First-principles data

The (110) facet of InScN2 (P4/mmm) (6.8 Å film) was studied in HSE, where its calculated band gap equals 0.56 eV. The (11-20) facet of PtSb2 (P-3m1) (9.8 Å film) was studied in GGA-PBEsol, where its mean distance to the nearest neighbour equals 2.629 Å, its distance between the film's outermost nuclei equals 7.559 Å and its shortest distance between two atoms equals 2.602 Å. Within GGA-PBE, a S(N) center (site 3 of 3) in Zr6CN3 (R3) (1 in 9) is found to have a lattice constant a of 5.731 Å, a lattice constant c of 15.98 Å, a mean distance from the doped site to its 6 nearest neighbours of 2.476 Å and a change in volume per atom of 2.754 %. Within PET-MAD-S 1.6 (machine-learned potential), an Ag(Mg) center (6-fold site) in trigonal Bi2Mg3 (1 in 18) is found to have a substitution energy of 1.31 eV. AgTi3 (Imm2) was studied in r²SCAN (remark: doubtful: it includes the strain energy of another functional's geometry), where its energy of mixing from Ti and Ag in the P63/mmc structure equals 102.4 meV/atom. Within PET-OMat-S (machine-learned potential), gray As (R-3m) is found to have a volume of 22.6 Å³ per atom. Experiment gives it a volume of 21.53 Å³/atom (diffraction). A Cd(Ga) center (next to 1 Ga and 3 Se) in Ga2In2SSe3 (P3m1) (12.5% Cd) was studied in PBE+D3(BJ), where its lattice constant a equals 3.889 Å, its lattice constant c equals 16.04 Å, its mean distance from the doped site to its 4 nearest neighbours equals 2.607 Å and its change in volume per atom equals 0.607 %. Within GGA-PBEsol, the (10-10) facet of WC (P63/mmc) (10.1 Å film) (remark: doubtful: it includes the strain energy of another functional's geometry) is found to have a surface energy of 2.92 J/m². When WC (P-6m2) is measured, the mean surface energy is 2.8 J/m². Within LDA, the (010) facet of AlMo3 (Immm) (4.4 Å film) is found to have a work function of 4.96 eV. Within GGA-PBE, the (001) facet of Ti3O5 (Cmcm) (14.6 Å film) is found to have a work function of 2.92 eV. An Al(Ga)^0 center in Ga2InAlP4 (I-42m) (32-atom cell) was studied in GGA-PBEsol, where its mean outward shift of the defect site's first shell of neighbours equals 0.003 Å and its largest shift of a host atom equals 0.005 Å. Within GGA-PBE, Ti2TaHfGe4Si4 (C222) is found to have a volume of 15.9 Å³ per atom. A V(Te)^0 center in LaKTe2 (R-3m) (28-atom cell, from the pure elements) was studied in GGA-PBE, where its formation energy equals 3.89 eV. Within r²SCAN, Al2ScAs3 (P-6m2) is found to have a density of states within about 0.4 eV of the Fermi level of 0.208 states/eV per atom. HgZn2Cd2MgO6 (Cm) was studied in SevenNet-l3i5 (machine-learned potential), where its bulk modulus equals 102 GPa. Within GGA-PBEsol, a Vac(O)^0 center (site 1 of 4) in VWNb2O8 (Cmm2) (24-atom cell) (remark: not the ground state) is found to have a density of states within about 0.4 eV of the Fermi level of 0.452 states/eV per atom, a spin polarisation near the Fermi level of 22.38 %, a net spin moment of the cell of 4.253 μB and a largest spin moment on one atom of 1.350 μB.